Calculated properties

[PBEsol] cubic digold sulfide (#224), at p = 4 GPa (remark: without LO-TO splitting): highest-frequency Γ mode without LO–TO splitting = 438 cm⁻¹
[PBEsol] hcp scandium (remark: without LO-TO splitting): highest-frequency Γ mode without LO–TO splitting = 235 cm⁻¹ [measured: highest zone-centre phonon = 230.5 cm⁻¹ (inelastic neutron scattering)]
[PET-OMAD-S (machine-learned potential)] rock-salt lithium chloride (#225) (remark: without LO-TO splitting): highest-frequency Γ mode without LO–TO splitting = 198 cm⁻¹ [measured: LiCl (Fm-3m): highest zone-centre phonon = 201 cm⁻¹ (film, far-infrared transmission)]
[PBEsol] L10 AuCu (#123), at p = 12 GPa (remark: without LO-TO splitting): highest-frequency Γ mode without LO–TO splitting = 237 cm⁻¹
[PET-OMAD-S (machine-learned potential)] layered LiO2Rh (remark: without LO-TO splitting): highest-frequency Γ mode without LO–TO splitting = 505 cm⁻¹
[PBEsol] cadmium(II) telluride, +2% biaxial strain in (001), no Poisson relaxation (remark: without LO-TO splitting): highest-frequency Γ mode without LO–TO splitting = 132 cm⁻¹ [measured: unstrained CdTe (F-43m): highest zone-centre phonon = 141 cm⁻¹ (Raman scattering)]
[PET-MAD-S 1.6 (machine-learned potential)] cubic lithium zinc nitride (#216), at p = 10 GPa (remark: without LO-TO splitting): highest-frequency Γ mode without LO–TO splitting = 534 cm⁻¹
[PET-MAD-S 1.6 (machine-learned potential)] HfNbC (R3m) (remark: without LO-TO splitting): highest-frequency Γ mode without LO–TO splitting = 584 cm⁻¹
[PBEsol] cubic CdPbY (#216) (remark: without LO-TO splitting): highest-frequency Γ mode without LO–TO splitting = 152 cm⁻¹
[PBEsol] tetragonal SeSiTi (#129) (remark: without LO-TO splitting): highest-frequency Γ mode without LO–TO splitting = 403 cm⁻¹
[r2SCAN] tetragonal AlMgSi (#129) (remark: without LO-TO splitting): highest-frequency Γ mode without LO–TO splitting = 367 cm⁻¹
[PBEsol] tetragonal RbS2 (#139) (remark: without LO-TO splitting): highest-frequency Γ mode without LO–TO splitting = 593 cm⁻¹
[r2SCAN] hexagonal Ga2V (#191) (remark: without LO-TO splitting): highest-frequency Γ mode without LO–TO splitting = 225 cm⁻¹
[r2SCAN] tetragonal ordered VTa0.5Nb0.5C2 (#123) (remark: without LO-TO splitting): highest-frequency Γ mode without LO–TO splitting = 750 cm⁻¹
[EAM (force field)] alpha-zirconium, at p = 6 GPa (remark: without LO-TO splitting): highest-frequency Γ mode without LO–TO splitting = 188 cm⁻¹
[LDA] cubic calcium monoselenide (#225), constrained to the PbSe lattice (remark: without LO-TO splitting): highest-frequency Γ mode without LO–TO splitting = 141 cm⁻¹ [measured: unstrained CaSe (Fm-3m): highest zone-centre phonon = 168 cm⁻¹ (single crystal, infrared reflection)]